Simulation summary

Calculations on monoclinic GeSiO4 (P21) with revPBE+D3(BJ) yield an effective mass of electrons of 0.65 m_0.

With PET-MAD-S 1.6 (machine-learned potential), we obtain for NiAs-type molybdenum mononitride a cell volume per atom of 10.0 Å³/atom. Experimentally, MoN (P63mc) has a volume of 10.01 Å³/atom (diffraction).

Calculations on L12 TiAl3 (Pm-3m) with GGA-PBE yield a bulk modulus B_0 of 106 GPa. When TiAl3 (tI8, I4/mmm) is measured, the bulk modulus is 105.6 GPa (polycrystal, average of single-crystal constants).

Calculations on orthorhombic Ti3HfN2 (Amm2) with PET-OMAD-S (machine-learned potential) yield a cell volume per atom of 12.8 Å³/atom.

With GGA-PBEsol, we obtain for orthorhombic copper cobalt tin selenide (Fmm2) (at 3 GPa) a unit cell dimension a of 7.820 angstrom, a cell length b of 7.881 angstrom, a c-axis length of 10.88 angstrom, a density of 6.148 g cm⁻³, a mean NN distance of 2.338 angstrom and a shortest center-to-vertex distance in the Sn coordination polyhedron of 2.604 angstrom. As measured, Cu2CoSnSe4 (tetragonal, I-42m) at ambient pressure has a density of 5.6699 g/cm³ (calculated from X-ray cell).

With LDA, we obtain for SrPtZn (Ima2) (+1.6% biaxial strain in the (001) plane, other dimensions held) a near-Fermi-level density of states (DOS, window half-width ≈ 0.2 eV) of 0.417 states/eV per atom.

With GGA-PBE, we obtain for tetragonal Sn2PbBaO6 (P4/mmm) a cell volume per atom of 14.2 Å³/atom.

With GGA-PBE, we obtain for orthorhombic MoW3GeSi7 (Amm2) (-3% biaxial strain in the (010) plane) a cell volume per atom of 13.3 Å³/atom.

With MACE-MPA-0+D3(BJ) (machine-learned potential), we obtain for In4Se3S (P3m1) a cell volume per atom of 29.5 Å³/atom.

Calculations on rhombohedral H2HfMoO6 (R-3) with HSE06@PBE yield a theoretical E_g of 3.16 eV.

With PET-MAD-S 1.6+D3(BJ) (machine-learned potential), we obtain for HfZr3O8 (Amm2) (-1% biaxial strain in the (001) plane) an energy difference ΔE with respect to the unstrained lattice of 4.092 meV atom⁻¹ and a mean in-plane stress σ_∥ (positive = tensile) of -5.990 GPa.

Calculations on Y3TaO7 (Cmcm) with AM05 yield a theoretical E_g of 3.41 eV.